First-principles data

Q: What does HSEsol give for epsilon-FeSi (P213) (-2% uniaxial strain along [001]) (remark: doubtful: the step to a band edge, which was taken from another method's bands, may not hold here)?
A: The theoretical smallest direct gap is 1.321 eV.
Experiment gives unstrained FeSi (cubic FeSi (B20), P213) a smallest direct gap of 0.07 eV (single crystal, 7 K, spectroscopic ellipsometry).

Task: estimate the PBE+D3(BJ) result for InGaSSe (#187) (ε$_{biax}$ = +1.5% in the (0001) plane, all other strains zero).
Answer: theoretical smallest direct gap 0.379 eV

Task: estimate the r2SCAN+D3(BJ) result for In2Ge2O7 (Fd-3m).
Answer: theoretical smallest direct gap 2.160 eV
Measurements on In2Ge2O7 (C2/m) find a band gap of 4.43 eV.

Q: What does HSE06@PBE give for NaAsF$_4$ (#166) (with the lattice vectors of NaSbF$_4$)?
A: The theoretical smallest direct gap is 5.220 eV.

Q: What does GW (G0W0@PBE) give for Li$_5$TaO$_5$ (#12)?
A: The theoretical smallest direct gap is 5.998 eV.

Q: What does GW (G0W0@PBE) give for Ba$_3$S$_2$Se (#187)?
A: The theoretical smallest direct gap is 3.462 eV.

Task: estimate the PBE result for Ga$_6$P$_5$As (#146).
Answer: theoretical smallest direct gap 1.150 eV

Task: estimate the HSE06@PBE result for GeSi$_5$N$_8$ (#82).
Answer: theoretical smallest direct gap 5.369 eV

Task: estimate the PBE0@PBE result for HfZr$_3$S$_8$ (#215).
Answer: theoretical smallest direct gap 2.788 eV

Task: estimate the HSE06@PBE result for Al3PAs2 (I-4m2) (+2.25% uniaxial strain along [100], other dimensions held).
Answer: theoretical smallest direct gap 2.387 eV

Task: estimate the r2SCAN+D3(BJ) result for CdSb2 (Pna21).
Answer: theoretical smallest direct gap 0.965 eV

Q: What does GFN1-xTB (tight binding) give for a two-dimensional structure of Mo$_3$S$_5$Te?
A: The theoretical smallest direct gap is 1.309 eV.

Task: estimate the PBEsol result for HfZrTi2O8 (Amm2).
Answer: theoretical smallest direct gap 2.412 eV

Task: estimate the PBEsol result for a two-dimensional structure of SnGeSe$_4$.
Answer: theoretical smallest direct gap 0.372 eV

Q: What does HSE06@PBE give for SnPb3Se3Te (Pm) (remark: doubtful: the step to a band edge, which was taken from another method's bands, may not hold here)?
A: The theoretical smallest direct gap is 0.453 eV.

Q: What does GW (G0W0@PBE) give for MgCdSn$_2$O$_6$ (#146) (+2% isotropic strain within the (0001) plane)?
A: The theoretical smallest direct gap is 2.726 eV.